DFT results

Experiment gives bulk Sb2SeTe2 (alloy, R-3m) a band gap of 0.38 eV (4.2 K, infrared transmission). Within HSE06+D3, a free-standing 2D crystal of monoclinic Sb₂SeTe₂ (space group C2/m) (2 layers) is found to have a calculated smallest direct gap of 0.760 eV.
Within MS1, the (010) monoclinic AsIn₅NP₃ surface (space group Cm) (6.1 Å film) is found to have a calculated smallest direct gap of 1.248 eV.
Within HSE06, the (001) surface of Fr2SnI4 (space group I4/mmm) (9.6 Å film) is found to have a calculated smallest direct gap of 1.438 eV.
Experimentally, bulk CuO2Sc (3-layer polytype, R-3m) has an optical gap of 3.88 eV (powder, UV-vis absorption spectra). the (112̄0) delafossite CuO₂Sc surface (space group R3̄m) (9.6 Å film) was studied in HISS, where its calculated smallest direct gap equals 4.205 eV.
the (112̄0) trigonal AlClHgS surface (space group P3m1) (3.6 Å film) was studied in HISS+SOC, where its calculated smallest direct gap equals 3.433 eV.
monoclinic SeTe₃W₂ (space group P2₁/m) was studied in evGW0@PBEsol, where its calculated smallest direct gap equals 1.197 eV.
the (100) monoclinic BVO surface (space group C2) (9.5 Å film) was studied in HSE06, where its calculated smallest direct gap equals 3.905 eV.
Within r2SCAN, the (112̄0) rhombohedral Cd₃Hg₂S₂Te₃ surface (space group R3m) (6.6 Å film) is found to have a calculated smallest direct gap of 1.413 eV.
A (11-20) film of BeZnS2 (about 7 Å thick ({110} on the underlying cubic axes), with O for the outermost S) was studied in HSE06, where its calculated smallest direct gap equals 3.841 eV.
A sheet of CdGeBr4 (space group C2/m) (1 layer) was studied in GW (G0W0 from r2SCAN), where its calculated smallest direct gap equals 5.224 eV.
orthorhombic O₄PtSn (space group Cmmm) was studied in HSEsol, where its calculated smallest direct gap equals 1.364 eV.
Within HSE06, a (010) thin film of caesium selenide (about 10 Å thick, with Rb for the outermost Cs) is found to have a calculated smallest direct gap of 2.616 eV.
Within r2SCAN+D3(BJ), the (112̄0) rhombohedral Be₂MgS₅Zn₂ surface (space group R3m) (7.3 Å film) is found to have a calculated smallest direct gap of 3.583 eV.
the (010) monoclinic Cs₂PbSn₂Te₄ surface (space group C2/m) (4.4 Å film) was studied in HSE03, where its calculated smallest direct gap equals 1.271 eV.
the (100) orthorhombic calcium hafnium sulfide surface (space group Pnma) (7.0 Å film) was studied in HSEsol, where its calculated smallest direct gap equals 2.892 eV.
Within PBEsol, the (112̄0) rhombohedral Br₆Hg₂NaRb surface (space group R3̄) (14.2 Å film) (remark: doubtful: the cells may differ in a second way, such as a distortion that only some of them made, so their differences needn't come from the stated change) is found to have a calculated smallest direct gap of 2.413 eV.